Computed values

According to HSE06@PBE, MgTe3 (space group P-421m) ((001)-plane biaxial strain: -1%) has a computed lowest direct band-gap energy E_dir of 1.183 eV.

At the DFT (PBEsol) level, SnHfSrPbO6 (space group Pmmm) (under an applied pressure of 3 GPa) shows a computed lowest direct band-gap energy E_dir of 3.342 eV.

At the HSE06@PBE level, LiYO2 (space group I41/amd) (on the lattice of LiInO2) shows a computed lowest direct band-gap energy E_dir of 5.984 eV.

According to HSE06@PBE, Nb2MgO6 (space group P-421m) (+2.25% strain applied along the [110] axis) has a computed lowest direct band-gap energy E_dir of 4.545 eV. When unstrained Nb2MgO6 (Pbcn) is measured, the optical gap is 4.2 eV (single crystal, 15 K, optical absorption edge).

According to HSE06@PBE, Sb2Se3 (space group Pnma) (+1.5% strain applied along the [010] axis) has a computed lowest direct band-gap energy E_dir of 1.214 eV. As measured, unstrained Sb2Se3 (orthorhombic, Pnma) has a smallest direct gap of 1.17 eV (298 K).

According to HSE06@PBE, TlAlSiO4 (space group P63) has a computed lowest direct band-gap energy E_dir of 5.750 eV.

At the GW (G₀W₀@PBEsol) level, Bi2Mg2Ca (space group P-3m1) (-4.5% uniaxial deformation along [11-20], cell otherwise fixed) shows a computed lowest direct band-gap energy E_dir of 1.226 eV.

At the GW (G₀W₀@PBEsol) level, ordered InSe0.75S0.25 (space group P3m1) shows a computed lowest direct band-gap energy E_dir of 1.073 eV.

According to DFT (r2SCAN), TiCs2F6 (space group P-3m1) has a computed lowest direct band-gap energy E_dir of 5.511 eV.

According to revPBE+D3(BJ), trigonal Se (space group P3221) has a computed lowest direct band-gap energy E_dir of 0.378 eV. Measurements on Se (P3221) find a smallest direct gap of 1.95 eV (at an unstated temperature).

According to DFT (PBE), ordered Zr0.25Hf0.75O2 (space group P2/m) has a computed lowest direct band-gap energy E_dir of 3.826 eV.

At the DFT (PBE) level, CaTiMoO6 (space group P312) (+2% uniaxial strain along [0001]) shows a computed lowest direct band-gap energy E_dir of 2.856 eV.

According to HSE06@PBE, pyrochlore Ta2Cd2O7 (shear strain of +2.25% between the [001] and [110] directions) has a computed lowest direct band-gap energy E_dir of 4.093 eV.

According to GLLB-SC, Ti3SrBa2O9 (space group P4/mmm) (-1.5% strain applied along the [100] axis) has a computed lowest direct band-gap energy E_dir of 3.891 eV.

At the DFT (r2SCAN) level, an ultrathin sheet of ordered GaSe0.5S0.5 shows a computed lowest direct band-gap energy E_dir of 2.781 eV.

According to r2SCAN+rVV10, SnTiPb2O6 (space group Pmm2) has a computed lowest direct band-gap energy E_dir of 2.394 eV.

According to GW (G₀W₀@PBE), rock-salt LiCl (space group Fm-3m) has a computed lowest direct band-gap energy E_dir of 9.246 eV. Measurements on it find a band gap of 9.4 eV (rock salt, mostly low-temperature values).

According to B3LYP, SnTiHf2O8 (space group Immm) (+1.5% strain applied along the [010] axis) has a computed lowest direct band-gap energy E_dir of 3.754 eV.

At the DFT (PBEsol) level, Hf2ZrTiO8 (space group C222) (+3.6% biaxial strain in the (001) plane, other dimensions held) shows a computed lowest direct band-gap energy E_dir of 2.876 eV.

According to DFT (PBE), cubic InAgCs2Cl6 has a computed lowest direct band-gap energy E_dir of 1.028 eV.

According to DFT (r2SCAN), Zr3SiO8 (space group P-43m) has a computed lowest direct band-gap energy E_dir of 4.426 eV.

At the hybrid DFT (HSE06) level, ScGaO3 (space group Pnma) shows a computed lowest direct band-gap energy E_dir of 6.153 eV.

According to hybrid DFT (HSE06), ferroelectric orthorhombic HfO2 has a computed lowest direct band-gap energy E_dir of 6.244 eV. As measured, HfO2 (monoclinic, P21/c) has a smallest direct gap of 5.61 eV (powder, 300 K, diffuse reflectance).

According to DFT (PBEsol), SnHfS4 (space group P-3m1) (under an applied pressure of 1 GPa) has a computed lowest direct band-gap energy E_dir of 1.570 eV.

At the DFT (PBEsol) level, ordered Mg0.4Zn0.6O (space group Imm2) ((010)-plane biaxial strain: +1.5%) shows a computed lowest direct band-gap energy E_dir of 1.341 eV. As measured, Mg0.4Zn0.6O (alloy, wurtzite, P63mc) has an optical gap of 4.35 eV (film, 298 K, approximate, excitonic absorption edge, barrier layers, optical transmittance).

According to HSE06@PBE, SiGe (space group Cm) has a computed lowest direct band-gap energy E_dir of 1.394 eV.

According to PBE0@PBE, HfSi2N4 (space group Cc) has a computed lowest direct band-gap energy E_dir of 4.030 eV.

According to HSE06@PBE, TaCl2Br2 (space group Cm) (under an applied pressure of 3 GPa) has a computed lowest direct band-gap energy E_dir of 1.813 eV.

According to DFT (r2SCAN), rock-salt InN (space group Fm-3m) has a computed lowest direct band-gap energy E_dir of 1.250 eV. Experiment gives InN (wurtzite, P63mc) a band gap of 0.7 eV (298 K, approximate).

At the DFT (PBEsol) level, CaCsI2Br (space group Pmmm) ((001)-plane biaxial strain: -2%) shows a computed lowest direct band-gap energy E_dir of 3.619 eV.

At the GW (G₀W₀@PBE) level, ordered Hf0.5Ti0.5S2 (space group P-3m1) (+2.4% uniaxial deformation along [0001], cell otherwise fixed) shows a computed lowest direct band-gap energy E_dir of 1.551 eV.

At the hybrid DFT (HSE06) level, AgLuOS (space group I-4m2) shows a computed lowest direct band-gap energy E_dir of 2.345 eV.